{"formula": "rhombohedral Ta-Pt-Al compound Ta₂PtAl₃", "sg": "#166", "case": "neutral Pt_Ta, 24-atom cell, from the pure elements", "xc": "r²SCAN+D3(BJ)-ATM", "defect formation enthalpy ΔH_f [eV]": 0.69}
{"formula": "monoclinic Sc₈C₂N₃", "sg": "#12", "case": "(110) surface plane, 11.0 Å film", "xc": "HSE06 hybrid DFT", "electronic DOS in a window of about ±0.2 eV centered on the Fermi energy [states/eV per atom]": 0.552}
{"formula": "cubic nickel antimonide (Ni₃Sb)", "sg": "#221", "case": "(111) surface plane, 6.4 Å film", "xc": "MACE-MPA-0 (machine-learned potential)", "specific surface energy [J m-2]": 1.20}
{"formula": "monoclinic Rb₂VF₂Cl₄", "sg": "#12", "xc": "HSE06 hybrid DFT", "shortest nearest-neighbor distance [Å]": 1.767}
{"formula": "triclinic barium vanadium tin fluoride (BaVSn₂F₈)", "sg": "#2", "case": "(010) surface plane, 11.0 Å film", "xc": "HSE06 hybrid DFT", "net magnetization [μ_B/atom]": 0.25}
{"formula": "Mg2Mo3O8", "sg": "P63mc", "case": "Bi substituting for Mg (6-fold site), 1 in 4", "xc": "AM05", "remark": "doubtful: it includes the strain energy of another functional's geometry", "substitution energy E_sub [eV]": 3.87}
{"formula": "triclinic magnesium lead tin telluride (MgPb₃Sn₂Te₆)", "sg": "#2", "case": "neutral V_Te (next to 3 Pb and 3 Sn), 36-atom cell", "xc": "r2SCAN meta-GGA", "average outward movement of the atoms coordinating the defect site [Å]": -0.176, "largest host-atom relaxation distance [Å]": 0.728}
{"formula": "tetragonal Ta-W compound Ta₅W₄", "sg": "#139", "case": "(110) surface plane, 20.5 Å film", "xc": "PET-OMAD-S (machine-learned potential)", "specific surface energy [J m-2]": 2.91}
{"formula": "orthorhombic strontium lanthanum copper sulfide (SrLaCuS₃)", "sg": "#63", "xc": "r2SCAN meta-GGA", "volume [A^3/atom]": 23.8}
{"formula": "orthorhombic Co₄AsSb₃", "sg": "#25", "case": "Bi_As, 1 in 4", "xc": "BEEF-vdW", "remark": "doubtful: it includes the strain energy of another functional's geometry", "substitution energy E_sub [eV]": 0.82}
{"formula": "cubic cobalt silicide (Co₃Si)", "sg": "#225", "case": "Ge_Si, 1 in 8", "xc": "HSE06 hybrid DFT", "remark": "doubtful: the cell isn't fully relaxed", "substitution energy E_sub [eV]": -0.13}
{"formula": "La2Rh3Zn", "sg": "R-3m", "case": "neutral La-on-Rh antisite, 24-atom cell, from the pure elements", "xc": "BEEF-vdW", "remark": "doubtful: it includes the strain energy of another functional's geometry", "defect formation enthalpy ΔH_f [eV]": 3.55}
{"formula": "orthorhombic Mn-Fe-Pt-Pd compound MnFe₃PtPd", "sg": "#25", "case": "(110) surface plane, 8.5 Å film", "xc": "vdW-DF", "net magnetization [μ_B/atom]": 2.21}
{"formula": "TaSi2C3", "sg": "Cmc21", "case": "(110) surface, 14.8 Å film", "xc": "HSE06 hybrid DFT", "electron work function [eV]": 3.36}
{"formula": "orthorhombic Sc₈Te₃Se₅", "sg": "#44", "xc": "PET-MAD-S 1.6 (machine-learned potential)", "v_t (polycrystal) [km/s]": 2.754, "Debye temperature derived from elastic moduli [K]": 324.7}
{"formula": "triclinic AlGa₃P₄S₁₂Se₄", "sg": "#1", "xc": "PET-MAD-S 1.6+D3(BJ) (machine-learned potential)", "K_0 [GPa]": 28}
{"formula": "tetragonal Ti-Ta-Fe compound Ti₂TaFe", "sg": "#123", "xc": "r2SCAN meta-GGA", "electronic DOS in a window of about ±0.2 eV centered on the Fermi energy [states/eV per atom]": 0.748, "mean Fermi speed [10⁵ m/s]": 3.557}
{"formula": "Zr6N", "sg": "C2/m", "xc": "r2SCAN meta-GGA", "lattice parameter a [Å]": 5.686, "unit-cell edge length b [Å]": 9.846, "unit-cell edge length c [Å]": 5.179}
{"formula": "tetragonal W-Pt-Cu compound W₄Pt₅Cu", "sg": "#123", "case": "(101) surface plane, 10.8 Å film", "xc": "r²SCAN+SOC", "electron work function [eV]": 4.81}
{"formula": "monoclinic In₅Ga₃Te₂Se₆", "sg": "#8", "case": "2D sheet, 2 layers", "xc": "HSE06+D3", "cleaving energy [J m-2]": 0.18}
{"formula": "monoclinic cesium rubidium thallium iodide (CsRbTl₂I₄)", "sg": "#10", "case": "Sr_Cs, 1 in 4", "xc": "DFT (PBEsol)", "remark": "doubtful", "net spin magnetic moment per cell [μ_B]": 0.497, "maximum atom-resolved spin moment [μ_B]": 0.081}
{"formula": "Zr2TiS3Se3", "case": "Ta substituting for Zr (next to 3 S and 3 Se) in a sheet, 1 in 6", "xc": "r2SCAN meta-GGA", "electron work function [eV]": 5.40}
{"formula": "MnCrF5", "sg": "C2/c", "experiment": "a = 8.586, b = 6.291, c = 7.381 Å (structure determination, on the paper's own axes)", "xc": "r2SCAN meta-GGA", "lattice parameter a [Å]": 8.598, "unit-cell edge length b [Å]": 6.280, "unit-cell edge length c [Å]": 7.366, "conventional unit cell angle β [deg]": 115.5}
{"formula": "AgPbAsS3", "sg": "P21/c", "case": "(001) surface, 10.9 Å film", "xc": "DFT (PBEsol)", "specific surface energy [J m-2]": 0.26}
{"formula": "orthorhombic InGaS₂Se", "sg": "#36", "case": "2D sheet, 2 layers", "xc": "rVV10", "cleaving energy [J m-2]": 0.36}
{"formula": "orthorhombic Mo₅B₂P", "sg": "#69", "case": "Se_P, 1 in 4", "xc": "r2SCAN meta-GGA", "substitution energy E_sub [eV]": 2.34}
{"formula": "kyanite (Al₂SiO₅)", "sg": "#2", "case": "Bi_Si (site 1 of 2), 1 in 4", "xc": "r2SCAN meta-GGA", "net spin magnetic moment per cell [μ_B]": 1, "maximum atom-resolved spin moment [μ_B]": 0.247}
{"formula": "Mg2Si", "sg": "Fm-3m", "xc": "DFT-LDA", "calculated electronic gap between occupied and empty levels [eV]": 0.158}
{"formula": "hexagonal Fe-Pt compound FePt₃", "sg": "#194", "case": "(101̄1) surface plane, 9.7 Å film", "xc": "DFT (PBEsol)", "electronic DOS in a window of about ±0.2 eV centered on the Fermi energy [states/eV per atom]": 0.994, "spin polarization near E_F [%]": -17.03, "maximum atom-resolved spin moment [μ_B]": 3.267}
{"formula": "rhombohedral Cu-In compound Cu₇In₆", "sg": "#166", "case": "(101̄1) surface plane, 13.3 Å film", "xc": "HSE06 hybrid DFT", "electronic DOS in a window of about ±0.2 eV centered on the Fermi energy [states/eV per atom]": 0.238}
{"formula": "Y3CuSiS7", "sg": "P63", "case": "Br substituting for S (site 2 of 3), 1 in 14", "xc": "MACE-MPA-0+D3(BJ) (machine-learned potential)", "substitution energy E_sub [eV]": 0.28}
{"formula": "orthorhombic zinc vanadium oxide (Zn₂VO₄)", "sg": "#74", "case": "Al_Zn (6-fold site), 1 in 8", "xc": "DFT (PBEsol)", "substitution energy E_sub [eV]": -4.06}